Computed values

formula  symmetry  case  theory  remark  result  experimental value
triclinic AgSbTe  P$\bar{1}$, #2  -  HSE06 with spin-orbit coupling  -  momentum-space separation Δk of the Weyl nodes nearest the Fermi energy from HSE06 0.00 Å⁻¹; log₁₀ of the HSE06 free-electron density n (cm⁻³) at 300 K 17.8  -
monoclinic BiCuTiO$_{4}$  Pc, #7  -  r2SCAN+rVV10  -  magnetization M 0.0 μB per atom  -
Cs2CuSbCl6  Fm-3m  (311) surface  r²SCAN  perhaps lowered by a distortion  surface energy 0.2 J/m^2  -
monoclinic silver(I) tellurite (Ag$_{2}$TeO$_{3}$)  P2$_{1}$/c, #14  -  r2SCANh  -  volume 15 Å³/atom  volume = 15.13 Å³/atom (diffraction)
rhombohedral CdNiO$_{2}$  R$\bar{3}$m, #166  -  r2SCAN+U  -  bulk modulus B 176 GPa  -
monoclinic Au$_{4}$Bi$_{2}$S  C2/m, #12  -  r2SCAN+rVV10  -  volume 23 Å³/atom  -
trigonal LiMgSc$_{5}$V$_{2}$N$_{8}$  P3m1, #156  -  GGA-PBEsol  the magnetic order is undecided  magnetization M 0.0 μB per atom  -
triclinic Pt$_{2}$WO$_{5}$  P1, #1  -  r²SCAN  -  magnetization M 0.0 μB per atom  -